First-principles data

## potassium nickel selenide KNi2Se2 in #139, at 12 GPa
r²SCAN results
D(E) averaged from about 0.2 eV below to about 0.2 eV above EF: 0.896 states/eV per atom
unscreened plasma energy averaged over polarisation directions: 3.655 eV
basal-plane Drude plasma energy ħω_p: 3.982 eV
free-carrier plasma energy in the c direction: 2.892 eV
(ρλ)_avg over directions: 12.40 10⁻¹⁶ Ω m²
ρ0λ within the basal plane: 9.868 10⁻¹⁶ Ω m²

## fcc Ir in #225, uniaxial [110] strain of +1.6%, laterally clamped
PBEsol results
D(E) averaged from about 0.2 eV below to about 0.2 eV above EF: 0.925 states/eV per atom
average band velocity magnitude at EF: 7.800 10⁵ m/s
unscreened plasma energy averaged over polarisation directions: 10.57 eV
(ρλ)_avg over directions: 3.713 10⁻¹⁶ Ω m²
total energy per atom referenced to zero strain: 7.926 meV atom⁻¹
uniaxial normal stress (compression negative): 10.94 GPa
lab value: Ir (Fm-3m): product of resistivity and mean free path 3.8 10⁻¹⁶ Ω m² (film, 295 K, by Fuchs' model, Fuchs-Sondheimer fit of resistivity against thickness)

## HfIrSn in F-43m
r²SCAN results
D(E) averaged from about 0.2 eV below to about 0.2 eV above EF: 1.210 states/eV per atom
average band velocity magnitude at EF: 2.835 10⁵ m/s
unscreened plasma energy averaged over polarisation directions: 3.985 eV
(ρλ)_avg over directions: 11.34 10⁻¹⁶ Ω m²

## HgHf2Ti in P4/mmm, on the lattice of MgHf2Ti
mBEEF results
remark: doubtful
D(E) averaged from about 0.2 eV below to about 0.2 eV above EF: 0.744 states/eV per atom

## cadmium lead arsenide CdPbAs2 in #115, at the lattice parameters of CdSnAs2
HSE06 results
D(E) averaged from about 0.2 eV below to about 0.2 eV above EF: 0.051 states/eV per atom

## platinum germanide Pt2Ge in #139, at the lattice parameters of Pt2Si
HSE06 results
D(E) averaged from about 0.2 eV below to about 0.2 eV above EF: 0.208 states/eV per atom
average band velocity magnitude at EF: 12.38 10⁵ m/s

## LaScS2 in R-3m
HSE06 results
D(E) averaged from about 0.2 eV below to about 0.2 eV above EF: 0.339 states/eV per atom
average band velocity magnitude at EF: 6.814 10⁵ m/s

## intermetallic LaInAlSn in #47
LDA results
remark: doubtful
D(E) averaged from about 0.2 eV below to about 0.2 eV above EF: 0.601 states/eV per atom
average band velocity magnitude at EF: 5.545 10⁵ m/s

## rubidium fluoride RbF2 in #139, uniaxial strain ε = +2% along [100]
r²SCAN+D4 results
D(E) averaged from about 0.2 eV below to about 0.2 eV above EF: 1.350 states/eV per atom
average band velocity magnitude at EF: 1.295 10⁵ m/s
total energy per atom referenced to zero strain: 0.563 meV atom⁻¹
uniaxial normal stress (compression negative): 0.536 GPa

## CuGa7 in Fm-3m, on the lattice of AgGa7
PBEsol results
D(E) averaged from about 0.2 eV below to about 0.2 eV above EF: 0.344 states/eV per atom

## molybdenum vanadium sulfide MoV2S6 in #148
HSE06 results
D(E) averaged from about 0.2 eV below to about 0.2 eV above EF: 0.453 states/eV per atom

## ZnVGe in P4/nmm
r²SCAN+D3(BJ)-ATM results
D(E) averaged from about 0.2 eV below to about 0.2 eV above EF: 0.480 states/eV per atom

## intermetallic AuCu2Zn in #139
HSE06 results
D(E) averaged from about 0.2 eV below to about 0.2 eV above EF: 0.225 states/eV per atom
average band velocity magnitude at EF: 14.66 10⁵ m/s

## MnCoPtAl in F-43m
WC results
D(E) averaged from about 0.2 eV below to about 0.2 eV above EF: 0.220 states/eV per atom
average band velocity magnitude at EF: 7.308 10⁵ m/s
spin polarization around the Fermi energy: 89.25 %
maximum site-projected spin moment: 3.323 μB

## lanthanum iridium arsenide LaIrAs in #109, biaxially strained by +1% in the (100) plane
revTPSS results
D(E) averaged from about 0.2 eV below to about 0.2 eV above EF: 0.570 states/eV per atom

## L12 Ni3Sn in #221, uniaxial strain ε = -0.8% along [001]
PBEsol results
D(E) averaged from about 0.2 eV below to about 0.2 eV above EF: 0.685 states/eV per atom
average band velocity magnitude at EF: 1.489 10⁵ m/s
total energy per atom referenced to zero strain: 0.424 meV atom⁻¹
uniaxial normal stress (compression negative): -1.403 GPa

## intermetallic CoPdNi4 in #65, ε_biax = +2.25% in the (001) plane, all other strains zero
HSE06 results
remark: doubtful: the cell isn't fully relaxed
D(E) averaged from about 0.2 eV below to about 0.2 eV above EF: 0.374 states/eV per atom
spin polarization around the Fermi energy: -46.75 %
maximum site-projected spin moment: 2.423 μB
mean in-plane stress σ∥ (positive = tensile): 4.376 GPa

## intermetallic PdCu3 in #194
r²SCAN results
D(E) averaged from about 0.2 eV below to about 0.2 eV above EF: 0.317 states/eV per atom
E − E(I4/mmm): -0.34 meV atom⁻¹

## intermetallic PtCu in #123, at the lattice parameters of PtPd
PBEsol results
D(E) averaged from about 0.2 eV below to about 0.2 eV above EF: 1.091 states/eV per atom
average band velocity magnitude at EF: 3.525 10⁵ m/s
unscreened plasma energy averaged over polarisation directions: 6.267 eV
basal-plane Drude plasma energy ħω_p: 6.745 eV
free-carrier plasma energy in the c direction: 5.178 eV
(ρλ)_avg over directions: 7.394 10⁻¹⁶ Ω m²

## intermetallic V2Fe in #164, at 7.5 GPa
HSE06 results
D(E) averaged from about 0.2 eV below to about 0.2 eV above EF: 0.253 states/eV per atom

## Ta2WIr in Fm-3m
LDA+SOC results
remark: doubtful
D(E) averaged from about 0.2 eV below to about 0.2 eV above EF: 0.666 states/eV per atom
average band velocity magnitude at EF: 4.168 10⁵ m/s

## intermetallic VOs in #221
PBEsol+SOC results
D(E) averaged from about 0.2 eV below to about 0.2 eV above EF: 1.344 states/eV per atom

## intermetallic YCoAl2 in #63, at the lattice parameters of YPdAl2
LDA results
D(E) averaged from about 0.2 eV below to about 0.2 eV above EF: 0.830 states/eV per atom

## intermetallic MgRhNiIn in #216
WC results
D(E) averaged from about 0.2 eV below to about 0.2 eV above EF: 0.565 states/eV per atom
average band velocity magnitude at EF: 4.485 10⁵ m/s

## intermetallic Ti3PtZn2 in #164
r²SCAN+D3(BJ)-ATM results
D(E) averaged from about 0.2 eV below to about 0.2 eV above EF: 1.039 states/eV per atom

## scandium sulfide Sc2S in #129, biaxially strained by -0.75% in the (100) plane
optB88-vdW results
D(E) averaged from about 0.2 eV below to about 0.2 eV above EF: 0.783 states/eV per atom

## intermetallic Hf2Mn3Fe in #166
PBEsol+SOC results
D(E) averaged from about 0.2 eV below to about 0.2 eV above EF: 0.960 states/eV per atom
maximum site-projected spin moment: 1.459 μB
largest absolute orbital contribution to an atom's magnetic moment: 0.054 μB

## AuBO2 in I-42d
rSCAN results
D(E) averaged from about 0.2 eV below to about 0.2 eV above EF: 0.344 states/eV per atom

## TiMoSi2C4 in P3m1, at 4 GPa
r²SCAN results
D(E) averaged from about 0.2 eV below to about 0.2 eV above EF: 0.221 states/eV per atom

## molybdenum aluminum gallium antimonide Mo3AlGa2Sb3 in #42, biaxially strained by -2.4% in the (100) plane
HSE06 results
D(E) averaged from about 0.2 eV below to about 0.2 eV above EF: 0.053 states/eV per atom
total energy per atom referenced to zero strain: 26.19 meV atom⁻¹
mean in-plane stress σ∥ (positive = tensile): -10.97 GPa

## scandium niobium phosphide ScNbP2 in #160
PBEsol results
D(E) averaged from about 0.2 eV below to about 0.2 eV above EF: 0.099 states/eV per atom
VRH shear modulus G: 88.34 GPa
E_Hill: 220.0 GPa
stiffness matrix element C11: 235.0 GPa
stiffness matrix element C12: 81.78 GPa
stiffness matrix element C13: 103.1 GPa

## ordered Hf0.5Zr0.25Ti0.25N in #187
HSE06 results
D(E) averaged from about 0.2 eV below to about 0.2 eV above EF: 0.225 states/eV per atom